Simulation summary

[SOGGA] TaPb2 in P6222: near-Fermi-level density of states (DOS, window half-width ≈ 0.2 eV) = 0.501 states/eV per atom
[LDA] manganese sulfide (MnS) in P42/mnm (remark: not the ground state): near-Fermi-level density of states (DOS, window half-width ≈ 0.2 eV) = 0.752 states/eV per atom, spin polarization near the Fermi level = -35.82 %, largest local spin magnetic moment μ_spin = 4.016 Bohr magnetons; vs lab value: MnS (α, Fm-3m): ordered moment = 5 μB (for Mn, low temperature, neutron diffraction)
[r2SCAN] CuZr2AsP in P3m1, at 5 GPa: near-Fermi-level density of states (DOS, window half-width ≈ 0.2 eV) = 0.469 states/eV per atom
[r2SCAN] SnNi in C2/m: near-Fermi-level density of states (DOS, window half-width ≈ 0.2 eV) = 0.331 states/eV per atom
[WC] Ni3Te4 in R-3m, at 10 GPa: near-Fermi-level density of states (DOS, window half-width ≈ 0.2 eV) = 0.673 states/eV per atom
[PBEsol] hexagonal tantalum diboride, on the lattice of MoB2: near-Fermi-level density of states (DOS, window half-width ≈ 0.2 eV) = 0.309 states/eV per atom, Fermi velocity averaged over the Fermi surface = 9.416 10⁵ m/s, Voigt–Reuss–Hill shear modulus = 237.4 GPa, VRH Young's modulus = 590.1 GPa, second-order elastic constant C11 = 731.5 GPa, second-order elastic constant C12 = 191.0 GPa; vs lab value: unstrained TaB2 (P6/mmm): shear modulus = 228 GPa (powder), Young's modulus = 551 GPa (powder)
[PBEsol] In2Ni3 in P-3m1: near-Fermi-level density of states (DOS, window half-width ≈ 0.2 eV) = 0.815 states/eV per atom, Voigt–Reuss–Hill shear modulus = 22.24 GPa, VRH Young's modulus = 63.07 GPa, second-order elastic constant C11 = 174.4 GPa, second-order elastic constant C12 = 131.6 GPa, second-order elastic constant C13 = 87.62 GPa
[PBEsol] MoK3S4 in I-43m: near-Fermi-level density of states (DOS, window half-width ≈ 0.2 eV) = 0.573 states/eV per atom, spin polarization near the Fermi level = 50.54 %, largest local spin magnetic moment μ_spin = 0.483 Bohr magnetons